According to HSE06, Cd3 S4 Zn1 (space group Pm-3m, cubic) has a volume of 19.4 Å³ per atom. According to r²SCAN, Al1 As1 In3 Sb3 (space group Cm, monoclinic) (-1% uniaxial strain along [100]) has a lattice constant a of 8.872 Å, a lattice constant b of 8.982 Å, a lattice constant c of 7.738 Å, a density of 5.318 g/cm³, a mean distance to the nearest neighbour of 2.624 Å and a shortest distance from As to its first shell of neighbours of 2.480 Å. At the PET-MAD-S 1.6 (machine-learned potential) level, K3 Po2 Rb1 (space group P-4m2, tetragonal) shows a volume of 49.8 Å³ per atom. At the r²SCAN level, Co1 Ge1 Mn2 (space group F-43m, cubic) (remark: doubtful: the run may have ended in a false, metastable or unconverged electronic or spin state) shows a density of states within about 0.2 eV of the Fermi level of 0.450 states/eV per atom, a mean Fermi velocity of 4.255 10⁵ m/s, a spin polarisation near the Fermi level of -17.53 % and a largest spin moment on one atom of 3.846 μB. At the PBEsol+DMFT level, Al1 Mo2 (space group P-3m1, trigonal) shows a largest lasting moment of a d shell in the paramagnet of 0.085 μB, a largest instantaneous moment of a d shell of 1.729 μB and a mass enhancement of the quasiparticles of 1.099. At the r²SCAN level, Cu1 Mo1 Rh1 W1 (space group Pmmm, orthorhombic) shows a lowest optical phonon at the zone centre (negative if imaginary) of 132.4 cm⁻¹, an electron-phonon coupling constant λ of 1.431 and an electrons' mean free path at 300 K of 2.798 nm. According to MACE-MPA-0 (machine-learned potential), Ba2SnPbO6 (space group C2/m) (+2% uniaxial strain along [100], other dimensions held) has an energy relative to the unstrained cell of 3.722 meV/atom and a uniaxial stress, positive in tension of 3.766 GPa. At the r²SCAN+D3(BJ) level, γ′-gallium selenide (-3% biaxial strain in the (0001) plane) shows an energy relative to the unstrained cell of 18.69 meV/atom and a mean in-plane stress, positive in tension of -4.212 GPa. According to LDA, TiTaN2 (space group Pmmn) (remark: doubtful: it includes the strain energy of another functional's geometry) has an energy of formation of -1.78 eV per atom. At the mTASK level, Hg1 S2 Sn1 (space group R-3m, rhombohedral) shows a density of states within about 0.2 eV of the Fermi level of 0.147 states/eV per atom. According to PET-OMAD-S (machine-learned potential), Mo3 Nb1 (space group P4/mmm, tetragonal) has a bulk modulus of 230 GPa. At the MACE-MPA-0 (machine-learned potential) level, Bi2 In4 P1 Sb1 (space group I-4, tetragonal) (+2% biaxial strain in the (001) plane) shows an energy relative to the unstrained cell of 3.380 meV/atom and a mean in-plane stress, positive in tension of 0.777 GPa. According to GGA-PBEsol, Al2 P4 Sn1 Zn1 (space group I-42m, tetragonal) has a lowest optical phonon at the zone centre (negative if imaginary) of 100.5 cm⁻¹. According to GGA-PBEsol, TlGa2AlAs4 (space group I-42m) has a shear modulus (Hill average) of 35.03 GPa, a Young's modulus (Hill average) of 88.59 GPa, an elastic constant C11 of 93.46 GPa, an elastic constant C12 of 46.54 GPa, an elastic constant C13 of 46.99 GPa and an elastic constant C33 of 96.11 GPa. At the GGA-PBEsol level, Ca3In6BiSb2 (space group C2/m) shows an energy of formation of -0.44 eV per atom. According to r²SCAN+SOC, Mo1 Nb1 Si1 (space group Fmmm, orthorhombic) has a volume of 15.3 Å³ per atom. At the r²SCAN level, Hg2 Mg1 S3 Te1 Zn1 (space group Cm, monoclinic) shows a hole mass (harmonic mean over directions) of 0.285 m_e, a highest zone-centre vibration of the computed cell of 334.9 cm⁻¹ and an energy of mixing from MgHg2ZnS4 and MgHg2ZnTe4 in the I-42m structure of 23.56 meV/atom. According to HSE06, Cd5 Mg1 S4 Te2 (space group P3m1, trigonal) has a computed band gap of 0.78 eV. According to GGA-PBEsol, Al3 Au1 Ru2 (space group P4/mmm, tetragonal) (remark: doubtful) has an electron-phonon coupling constant λ of 0.168. According to PET-OMat-S (machine-learned potential), Ba1 Ga1 Si1 (space group P-6m2, hexagonal) has an energy of formation of -0.44 eV per atom. At the LDA level, iodine (space group P2/c, monoclinic) (-1% biaxial strain in the (001) plane) (remark: without LO-TO splitting) shows a top optical phonon of 153 cm⁻¹. Experiment gives unstrained I (Cmce) a highest zone-centre phonon of 189.7 cm⁻¹ (Raman spectroscopy). At the SCAN level, V4GeSiN2 (space group P-6m2) (remark: doubtful: it includes the strain energy of another functional's geometry) shows an energy of formation of -0.78 eV per atom. According to GGA-PBEsol, In4 N1 P2 Sb1 (space group P3m1, trigonal) has an energy of formation of 0.07 eV per atom. According to r²SCAN, indium bismuthide (space group P4/nmm, tetragonal) (remark: doubtful: it relaxed to a cell whose proportions differ from the given one's by over 8%; without LO-TO splitting) has a top optical phonon of 136 cm⁻¹.